Calculated properties

Calculations on Ga3Al3N4As2 [P3m1] with optB88-vdW yield a density of states within about 0.4 eV of the Fermi energy of 0.113 states/eV per atom.
With r2SCANh, we obtain for a mercury substitutional on cadmium (Hg_{Cd}) (site 1 of 2) in CdZnS2 [Cm] (1 out of 8) a calculated largest spacing between adjacent energy levels near the Fermi level of 2.388 eV and a calculated E_gap (HOMO-LUMO) of 2.388 eV.
With DFT (PBEsol), we obtain for K2PtI4 [P4/mmm] (remark: doubtful: differences from other cells or methods may come from unequal k-meshes, smearings or other settings) a static εr of 6.5.
Calculations on YZn2Ga2 [I4/mmm] with r2SCAN+rVV10+SOC yield a formation energy of -0.49 eV per atom.
With r2SCAN meta-GGA, we obtain for Sn5Ge2Si5 [P3m1] a cell length a of 4.194 angstrom and a c-axis lattice parameter of 20.83 angstrom.
Calculations on HfPt4Se9Te [P3m1] with DFT-LDA yield a density of states within about 0.4 eV of the Fermi energy of 0.271 states/eV per atom.
Calculations on Ba2AuO2I [R-3m] with DFT (PBEsol) yield a lowest optical phonon frequency at Γ (imaginary shown as negative) of 41.13 1/cm.
With r2SCAN meta-GGA, we obtain for a neutral antimony-site vacancy (V_{Sb}) (site 2 of 2) in CsRbLi4Sb2 [Pmm2] (supercell size: 32 atoms) an average outward displacement of the defect's nearest neighbors of 0.035 angstrom and a maximum atomic displacement in the host lattice of 0.342 angstrom.
Calculations on the KScSe2 (11-20) surface [R-3m] (thickness t = 9.9 Å) with r2SCAN+rVV10 yield an electron affinity of 2.96 eV.
With HSE06 hybrid DFT, we obtain for Au3In2Bi2 [C2/m] (remark: doubtful: it includes the strain energy of another functional's geometry) a formation energy of -0.04 eV per atom.
With HSE06 hybrid DFT, we obtain for a neutral calcium-site vacancy (V_{Ca}) in CaMg4Rh [Pmma] (48-atom supercell, elemental reference states) (remark: doubtful: it includes the strain energy of another functional's geometry) a defect formation energy of 2.15 eV.
With DFT (PBEsol), we obtain for Ga9Al16Pb2P18As9 [Cm] (near pair) (remark: doubtful: the cell, or its vacuum, may be too small for this result) a pair association energy (negative favors association) of -0.105 eV.
With DFT (PBEsol), we obtain for a neutral yttrium-site vacancy (V_{Y}) (14-fold site) in Y6NiIn2 [P-62m] (27-atom supercell, elemental reference states) a defect formation energy of 2.08 eV.
Calculations on the Li6UO6 (10-11) surface [R-3m] (thickness t = 10.3 Å) with HSE06 hybrid DFT yield an electron affinity of 1.57 eV.
With DFT-LDA, we obtain for Co3GaGe2 [P6/mmm] a density of states within about 0.4 eV of the Fermi energy of 0.984 states/eV per atom, a spin polarisation in the vicinity of the Fermi level of -18.85 % and a largest single-site spin moment (m_max) of 0.179 Bohr magnetons.
With SCAN+rVV10, we obtain for Ge substituting for Cr in rock-salt CrN [Fm-3m] (1 in 16) (remark: not the ground state) a density of states within about 0.4 eV of the Fermi energy of 0.102 states/eV per atom, a spin polarisation in the vicinity of the Fermi level of -27.82 %, a net spin magnetic moment per cell of 44.23 Bohr magnetons and a largest single-site spin moment (m_max) of 2.825 Bohr magnetons.
With DFT (PBEsol), we obtain for Ni2AuAg3Pd6In3 [Cm] a magnetic moment of 0.11 μ_B/atom.
With r2SCAN meta-GGA, we obtain for the FeNi6 (100) surface [I4/mmm] (thickness t = 4.9 Å) a magnetic moment of 1.11 μ_B/atom.
With DFT (PBEsol), we obtain for BaMgS2O8 [R-3] a K0 of 55 GPa.
Calculations on the Pt2AuGa2 (100) surface [P4/mbm] (thickness t = 11.1 Å) with DFT-LDA yield a density of states within about 0.2 eV of the Fermi energy of 0.302 states/eV per atom.
Calculations on a silver substitutional on platinum (Ag_{Pt}) (site 1 of 2) in Ti6Pt7Al16 [Fm-3m] (1 out of 7) with HSE06 hybrid DFT yield a density of states within about 0.4 eV of the Fermi energy of 0.228 states/eV per atom.
With r2SCAN+D3(BJ), we obtain for a neutral tellurium-site vacancy (V_{Te}) (next to 3 Sb) in ScSbSeTe2 [C2/m] (30-atom supercell, elemental reference states) a defect formation energy of 1.53 eV.
Calculations on a neutral strontium-site vacancy (V_{Sr}) in Sr2CaPt6PdB2 [P-1] (supercell size: 36 atoms) with HSE06 hybrid DFT yield a density of states within about 0.4 eV of the Fermi energy of 0.220 states/eV per atom.
With r2SCAN+D3(BJ), we obtain for Br substituting for S (site 4 of 7) in Hf3TaS7Se [P3m1] (1 in 28) an energy of substitution of -0.44 eV.
Calculations on Nb3S4 [P63/m] with PBEsol+DMFT yield a largest long-lived d-shell local moment in the paramagnetic state of 0.105 Bohr magnetons and a max. instantaneous d moment of 1.657 Bohr magnetons.
With DFT (PBEsol), we obtain for the (001) surface of Ca2MoN3 [P-1] (11.8 Å film) an electron affinity of 3.10 eV.
With mBEEF, we obtain for Ir2CuPd [F222] (remark: doubtful) an E_mix (ref. IrCu and IrPd, both I41/amd) of -36.26 meV/atom.
With LAK, we obtain for the ZrTiO4 (010) surface [P2/c] (thickness t = 15.4 Å) a calculated band-gap energy of 3.72 eV. When bulk ZrTiO4 (alloy, Pbcn) is measured, the band gap is 3.65 eV (diffuse reflectance at room temperature).
Calculations on an atomically thin sheet of VCdI4 [C2/m] (2L) with DFT-LDA yield a largest single-site spin moment (m_max) of 2.772 Bohr magnetons.
Calculations on a film, in (0001) orientation, of Fe (roughly 8 Å in thickness, outermost Fe sites occupied by Ni) with MS0 yield a magnetic moment of 1.69 μ_B/atom.
Calculations on BaSr2CaO4 [P4/mmm] with DFT (PBEsol) yield a θD from elastic constants of 420.3 K.
With rev-vdW-DF2, we obtain for CuSn3O4 [I4mm] (remark: doubtful) a volume per atom of 17.4 Å^3/atom.